Calculated properties

## SrGe₂Te₃ (P3̄m1, trigonal)
M06-SX results
theoretical band gap: 1.8 eV

## NbB (P21/m)
r²SCAN results
volume: 11 Å³ per atom
observed: NbB (Cmcm): volume 11.39 Å³/atom (diffraction)

## Zn₃Sr (R3̄m, rhombohedral)
r²SCAN results
lattice constant a: 4.335 Å
lattice constant c: 16.62 Å
density: 5.225 g/cm³
mean distance to the nearest neighbour: 2.719 Å

## silver(II) oxide (P4₂/mmc, tetragonal)
GGA-PBEsol results
volume: 14 Å³ per atom
observed: AgO (C2/c): volume 13.33 Å³/atom (diffraction)

## WSiC₂ (R3m, rhombohedral)
GGA-PBEsol results
density of states within about 0.2 eV of the Fermi level: 0.403 states/eV per atom
mean Fermi velocity: 3.447 10⁵ m/s
shear modulus (Hill average): 114.8 GPa
Young's modulus (Hill average): 296.0 GPa
elastic constant C11: 429.2 GPa
elastic constant C12: 138.4 GPa

## GeSi₃C₃Sn (Cm, monoclinic), (010)-plane biaxial strain: -0.5%
HSE results
theoretical band gap: 0.6 eV

## GaHf₄Si (I422, tetragonal)
vdW-DF-cx results
theoretical band gap: 0.0 eV

## AgCu (P6̄m2, hexagonal)
LDA results
volume: 14 Å³ per atom

## Mo₃Ta₂N₅ (P6̄m2, hexagonal)
r²SCAN+D3(BJ)-ATM results
density of states within about 0.2 eV of the Fermi level: 0.419 states/eV per atom

## Pd₃W (P6₃/mmc, hexagonal)
r²SCAN results
density of states within about 0.2 eV of the Fermi level: 0.725 states/eV per atom

## ordered GaTe₀.₇₅Se₀.₂₅ (P3m1, trigonal), at p = 3 GPa
rVV10 results
volume: 28 Å³ per atom

## LaPtAs (I41md), +3% biaxial strain in the (110) plane
r²SCAN results
density of states within about 0.2 eV of the Fermi level: 0.415 states/eV per atom
energy relative to the unstrained cell: 20.97 meV/atom
mean in-plane stress, positive in tension: 4.635 GPa

## Ga₂ScLa (P4/mmm, tetragonal)
GGA-PBEsol results
volume: 22 Å³ per atom

## SrZnGeS4 (I-4)
r²SCAN results
static permittivity: 9

## ordered In₀.₅Al₀.₅P₀.₇₅Sb₀.₂₅ (Pmm2, orthorhombic)
PET-OMat-S+D3(BJ) (machine-learned potential) results
remark: without LO-TO splitting
top optical phonon: 412 cm⁻¹

## MgGeSbAsO₈ (Cm, monoclinic)
GGA-PBEsol results
bulk modulus: 72 GPa

## PbAlPt (F4̄3m, cubic)
OFR2 results
energy of formation: -0.4 eV per atom

## Al₆ZrY (P6̄m2, hexagonal)
PET-OMat-S (machine-learned potential) results
lowest optical phonon at the zone centre (negative if imaginary): 130.6 cm⁻¹

## Zr₂Se (P6₃/mmc, hexagonal), (112̄0)-plane biaxial strain: +1.5%
LDA results
density of states within about 0.2 eV of the Fermi level: 0.541 states/eV per atom
energy relative to the unstrained cell: 6.442 meV/atom
mean in-plane stress, positive in tension: 3.283 GPa

## tellurium dioxide (C2, monoclinic)
HSE results
theoretical band gap: 4.3 eV
observed: TeO2 (P41212): optical gap 3.69 eV (from a Tauc plot for an indirect gap, at room temperature, by diffuse reflectance, on a powder)

## ZnCuMg (I4mm, tetragonal)
HISS results
theoretical band gap: 0.0 eV

## ZrVSi (P4/nmm)
r²SCAN results
lowest optical phonon at the zone centre (negative if imaginary): 151.9 cm⁻¹

## dicobalt nitride (Pnnm, orthorhombic)
HSEsol results
lowest optical phonon at the zone centre (negative if imaginary): 177.8 cm⁻¹

## Mo₂TiNb (F4̄3m, cubic)
LDA results
density of states within about 0.2 eV of the Fermi level: 0.999 states/eV per atom
mean Fermi velocity: 5.540 10⁵ m/s

## cesium dibromoiodide (R3̄m, rhombohedral)
PBEsol+D4 results
volume: 37 Å³ per atom

## CsRbNa2ZrTiO6 (Amm2)
r²SCAN results
energy of formation: -2.7 eV per atom

## CsK3RbF5 (Cm)
PET-MAD-S 1.6+D3(BJ) (machine-learned potential) results
energy of formation: -3.0 eV per atom

## FeNi2ZnN (P4/mmm)
HSE results
theoretical band gap: 0.0 eV

## stannite SnHgCu₂Te₄, (001) in-plane biaxial strain of +2.25%, no out-of-plane cell relaxation
r²SCAN results
lowest optical phonon at the zone centre (negative if imaginary): 37.64 cm⁻¹

## WTa₂HfO₁₀ (P4mm, tetragonal)
PBEsol+U results
mean electron mass: 0.91 electron masses

## TlGaCl3F3 (P1)
PET-MAD-S 1.6 (machine-learned potential) results
transverse speed of sound in a polycrystal: 1.912 km/s
elastic Debye temperature: 237.2 K

## bismuthinite (Bi2S3) (Pnma), +1.5% biaxial strain in the (100) plane
HSE06+D3(BJ) results
theoretical band gap: 1.9 eV
observed: unstrained Bi2S3 (Pnma): band gap 1.3 eV (298 K)